Computed values

amorphous InGaZnO₄ surface with 6.9 OH groups per nm², band of the antisymmetric Si-O stretch of O bonded to Ga and Si (one mode per cell) at the reacting site after the step O-H* + O-Si(SiCl3)Cl2* → (O)2Si(SiCl3)Cl* + HCl (earlier: Si2Cl6 binds at O-H and loses Cl as HCl; SiCl3 = trichlorosilyl), 1.2 nm² cell
functional: rev-vdW-DF2
remark: such values missed their lab check in r2SCAN+rVV10; one small patch, and a learned potential made the glass; the product may have lower forms
harmonic normal-mode frequency: 972 1/cm

InAs (F-43m) with Zr replacing 3.12% of the In atoms (5.6×10²⁰ cm⁻³), periodic array of neutral dopants, at the undoped r2SCAN+rVV10 lattice, site symmetry 222, no spin-orbit coupling
functional: TASK on r²SCAN geometries
remark: not checked against measurements; another form is close in energy, and other methods may prefer it; dopant states pin the Fermi level, so the carrier count is an estimate
energy shift of the top of the valence band on doping, with the cores of the host atoms lined up: -0.098 eV
band-unfolding weight of the VBM state: 93 %
zirconium character of the valence band edge: 2.0 %
E_v(minority spin) − E_v(majority spin): 0.013 eV
doping-induced conduction band edge shift (aligned at the host cores): 0.091 eV
unfolded spectral weight of the conduction band minimum: 94 %

antipolar orthorhombic (Pbca) Hf0.5Zr0.5O2 with Sr on 6.25% of the cation sites and W on 6.25% of the cation sites, stress-free, one quasi-random Hf14Zr14Sr2W2O64 cell
functional: DFT (LDA)
remark: not checked against measurements
smallest pseudocubic lattice constant: 4.997 Å
intermediate pseudocubic lattice parameter: 5.046 Å
largest of the three pseudocubic cell lengths: 5.199 Å

tantalum nitride (TaN) in P6̄m2, Sᵢ migration, at rest S takes a site of N and pushes that atom out, in the fastest direction, within the (001) plane
functional: PBEsol + harmonic transition-state theory on rescaled r²SCAN geometries and vibrations
remark: not checked against measurements; the small cell strains the interstitial, raising its energy; the small cell strains the saddle, raising its energy; a lower path may have been missed; most of the impurity would be trapped at vacancies, so a measured diffusivity would be lower
base-10 logarithm of the diffusivity D (m²/s) at 100 °C: -66.8
base-10 logarithm of the diffusivity D (m²/s) at 400 °C: -40.1
base-10 logarithm of the diffusivity D (m²/s) at 800 °C: -27.7
apparent activation energy of the diffusion coefficient at 400 °C: 4.44 eV
common logarithm of the diffusion frequency factor D₀ in m²/s at 400 °C: -6.9

gas-phase formation of BH₂Cl and HCl from BHCl₂ and H₂ by protonolysis
functional: ωB97X-D3(BJ)
H-Cl distance (new bond, second product): 1.28 Å
MBO(H–Cl) for the new bond in the second product: 0.99

Ti2N in P42/mnm, anti-rutile-type structure
functional: RPBE
unit-cell parameter a: 4.985 Å
length of lattice vector c: 3.052 Å
expt.: a = 4.945, c = 3.034 Å (database)

a-SrTiO₃, reaction Ti-O + NH3 → Ti-NH2 + H-O of one molecule with one Ti-O bond, at one 1.83 Å bond picked as typical, with the attacked Ti bonded to 5 O, and the leaving O to 2 Ti and 2 Sr at angles of 90°, 94° and 129° to the bond
functional: rev-vdW-DF2 on r²SCAN+rVV10 geometries
remark: barely checked against measurements; a learned potential made the glass; other bonds change too; probably about 0.2 eV too low, to judge by coupled cluster on molecules; the search is unsure in glasses with a metal; includes the molecule's move from another atom, where it may react more easily; the attacked bond doesn't fully break
energy barrier relative to the most stable pre-reaction complex at the bond: 1.02 eV

bare Rh(111) surface, Si atom (in a molecule with no bond to the surface; bonded to 3 H and N) of intact adsorbed SiH3(NiPr2), coverage 1.01 per nm²
functional: r²SCAN on r²SCAN+rVV10 geometries
remark: at best metastable, as a reacted form is lower; the hole is probably overscreened in this small cell; a charge-transfer final state, so the main line may lie higher
Bader charge of Si with the core hole (hole charge included): 2.04 e
increase in the adsorbate's Bader electron population with the core hole (an overestimate of the charge transfer): 0.47